First-principles data

elpasolite Cs2LiLaCl6 (Fm-3m, no. 225); SevenNet-0 (machine-learned potential); energy of formation: -2.23 eV/atom
GeSi2C3 (P3m1, no. 156), on the lattice of SnSi2C3; PBEsol; calculated band gap: 1.79 eV
BeF2 (Fm-3m, no. 225); PBEsol; density: 3.385 g/cm³; mean distance to the nearest neighbour: 1.957 Å; lattice constant a: 4.518 Å; shortest distance from Be to another atom: 1.957 Å; vs measured: BeF2 (amorphous, vitreous): density 2 g/cm³
ordered Zr0.5Ti0.5Se2, two-dimensional crystal, -0.8% biaxial strain in its plane; PBE; work function: 5.33 eV
Ga2AlN3 (P3m1, no. 156), +1% biaxial strain in the (0001) plane; PET-OMat-S+D3(BJ) (machine-learned potential); volume: 11.3 Å³/atom
sapphire (Al2O3); LDA; volume: 8.3 Å³/atom; vs measured: volume 8.47 Å³/atom (300 K, diffraction)
WMoCo6 (P4/mmm); SevenNet-0 (machine-learned potential); energy of formation: -0.12 eV/atom
MnFe2Ni3 (P4/mmm, no. 123); rSCAN (remark: doubtful: it includes the strain energy of another functional's geometry); energy of formation: -0.06 eV/atom
VCrSe2 (C2/m, no. 12), +1% biaxial strain in the (001) plane; SevenNet-l3i5 (machine-learned potential) (remark: doubtful); volume: 18.4 Å³/atom
TaNbN2 (P-3m1), -1.2% biaxial strain in the (0001) plane; PBE; density of states within about 0.2 eV of the Fermi level: 0.194 states/eV per atom; energy relative to the unstrained cell: 7.411 meV/atom; mean in-plane stress, positive in tension: -9.388 GPa
cementite (Fe3C) (Pnma, no. 62), +2% uniaxial strain along [001]; r²SCAN; density of states within about 0.4 eV of the Fermi level: 0.628 states/eV per atom; spin polarisation near the Fermi level: -46.81 %; largest spin moment on one atom: 2.428 μB
ordered Hf0.5Zr0.5N (C2/m, no. 12); r²SCAN; energy of formation: -2.00 eV/atom
Pd4Ni4Ge3Si5 (Pm, no. 6); MACE-MPA-0 (machine-learned potential); lowest optical phonon at the zone centre (negative if imaginary): 80.86 cm⁻¹
NiFe (R-3m, no. 166), +1.5% biaxial strain in the (0001) plane; r²SCAN; net moment: 1.76 μB/atom; vs measured: unstrained Fe0.5Ni0.5 (alloy, Fm-3m): saturation moment per atom 1.65 μB (magnetisation)
BC2N (Pmm2); PBE+D3; static permittivity: 6.9
antiperovskite Ca3PbO (Pm-3m); r²SCAN; calculated band gap: 0.20 eV